DFT results

Within DFT-PBEsol, HfMoN2 (P-6m2) (-3% biaxial strain in the (0001) plane) is found to have a theoretical band gap E_g of 0.00 eV. HfZrNi2Al2 (Amm2, no. 38) was studied in DFT-PBEsol, where its lattice parameter a equals 6.860 Å, its b equals 11.83 Å, its c lattice constant equals 6.829 Å, its density ρ equals 7.931 g/cc, its mean NN distance equals 2.549 Å and its shortest Zr–neighbor distance in the first coordination shell equals 2.669 Å. Within revPBE+D3(BJ), boron monoarsenide (P6_3mc, no. 186) (cell parameters taken from BP) (remark: without LO-TO splitting) is found to have a highest phonon wavenumber at q = 0 (without LO–TO splitting) of 891 1/cm. As measured, unstrained BAs (zinc blende, F-43m) has a highest zone-centre phonon of 697.7 cm⁻¹ (single crystal, Raman spectroscopy). WMoSe4 (Pmmn, no. 59) (+0.5% equibiaxial strain in (010)) was studied in DFT-PBE (remark: doubtful: the k-points may have missed a band edge, or a crossing of bands), where its electron band mass equals 0.75 mₑ.